[optB88-vdW] YbFe2O4 (R-3m) (remark: in its own antiferromagnetic order): magnetic moment = 0.00 Bohr magnetons per atom
[B3LYP] orthorhombic LuFeO3 (remark: in its own antiferromagnetic order): magnetic moment = 0.00 Bohr magnetons per atom; vs observed: saturation moment per atom = 0.0108 μB (orthoferrite, in a saturating field, weak ferromagnetic moment of canted antiferromagnet)
[optB86b-vdW] Pd (palladium): magnetic moment = 0.15 Bohr magnetons per atom
[RPBE] zircon-type cerium vanadate: magnetic moment = 0.17 Bohr magnetons per atom
[hybrid DFT (HSE06)] EuAuSb (P6_3/mmc): magnetic moment = 2.33 Bohr magnetons per atom; vs observed: saturation moment per atom = 2.273 μB (single crystal, in a saturating field, in the basal plane, Isothermal magnetization at 2 K)
[OFR2] pyrite-type nickel disulfide (Pa-3) (remark: in its own antiferromagnetic order): magnetic moment = 0.00 Bohr magnetons per atom
[vdW-DF-cx] hcp gadolinium (remark: in its own antiferromagnetic order): magnetic moment = 0.00 Bohr magnetons per atom; vs observed: saturation moment per atom = 7.63 μB (hcp)
[BEEF-vdW] CaFeSi2O6 (C2/c): magnetic moment = 0.40 Bohr magnetons per atom
[optB86b-vdW] V2CAs MAX phase: magnetic moment = 0.00 Bohr magnetons per atom
[r²SCAN-L] marcasite FeTe2 (Pnnm): magnetic moment = 0.00 Bohr magnetons per atom
[DFT (r2SCAN)] Heusler Ru2MnGa (Fm-3m) (remark: in its own antiferromagnetic order): magnetic moment = 0.00 Bohr magnetons per atom
[vdW-DF2] K3Mo10O30 (C2/m): magnetic moment = 0.00 Bohr magnetons per atom
[HSEsol] W10O29 (P2/m): magnetic moment = 0.00 Bohr magnetons per atom
[r²SCAN0] beta-triniobium octabromide (remark: in its own antiferromagnetic order): magnetic moment = 0.00 Bohr magnetons per atom
[vdW-DF2] spinel ZnCr2Se4: magnetic moment = 0.86 Bohr magnetons per atom; vs observed: saturation moment per atom = 0.8571 μB (spinel, 2 K, magnetisation)
[DFT (PBE)] BaSm2CuO5 (Pnma) (remark: in its own antiferromagnetic order; 4f moments left out): magnetic moment = 0.00 Bohr magnetons per atom
[rVV10] EuIrGe3 (I4mm) (remark: in its own antiferromagnetic order): magnetic moment = 0.00 Bohr magnetons per atom; vs observed: saturation moment per atom = 1.4 μB (single crystal, in a saturating field, high-field magnetization)
[DFT (r2SCAN)] KV4O10 (Cmcm) (remark: in its own antiferromagnetic order): magnetic moment = 0.00 Bohr magnetons per atom
[DFT (PBE)] B2 LuPd: magnetic moment = 0.00 Bohr magnetons per atom
[HSE06+D3] B2 cobalt aluminide (remark: in its own antiferromagnetic order): magnetic moment = 0.00 Bohr magnetons per atom
[HSEsol] xenotime ytterbium phosphate (remark: in its own antiferromagnetic order): magnetic moment = 0.00 Bohr magnetons per atom
[optB88-vdW] Fe7C3 (Pnma): magnetic moment = 1.18 Bohr magnetons per atom
[vdW-DF3-opt2] Ni2TiIn (Fm-3m): magnetic moment = 0.00 Bohr magnetons per atom
[LAK] mullite-type Bi2Fe4O9 (remark: in its own antiferromagnetic order): magnetic moment = 0.00 Bohr magnetons per atom